{"compound": "InGaO₃", "space_group": "R3̄", "system": "(0001) surface, t_film = 19.1 Å", "method": "WC", "ionisation energy [eV]": 6.17}
{"compound": "zinc oxide", "system": "(101̄0) surface, t_film = 11.2 Å", "method": "PW91", "ionisation energy [eV]": 5.94, "lab value": "ionisation energy = 7.82 eV ((10-10) face)"}
{"compound": "Pb3Cd2S3Te2", "space_group": "R3m", "system": "(11-20) surface, 4.2 Å film", "method": "GGA-PBEsol", "ionisation energy [eV]": 5.00}
{"compound": "aluminum arsenide", "system": "(110)-cut slab, roughly 14 Å in thickness, outermost As sites occupied by Sb", "method": "GGA-PBEsol", "ionisation energy [eV]": 4.75}
{"compound": "3R-MoS2", "space_group": "R3m", "system": "sheet, 4 layers", "method": "PBE+D3(BJ)", "remark": "doubtful", "ionisation energy [eV]": 5.06, "lab value": "MoS2 (2H monolayer, P63/mmc): ionisation energy = 6.02 eV (monolayer, UPS)"}
{"compound": "Cd₂AsCl", "space_group": "P3m1", "system": "(112̄0) surface, t_film = 4.4 Å", "method": "r²SCAN", "ionisation energy [eV]": 5.73}
{"compound": "ferroelectric lithium tantalate", "system": "(112̄0) surface, t_film = 10.4 Å", "method": "WC", "ionisation energy [eV]": 6.71}
{"compound": "Na2LiF3", "space_group": "P-3m1", "system": "(10-10) surface, 11.0 Å film", "method": "HSE06@PBE", "ionisation energy [eV]": 8.51}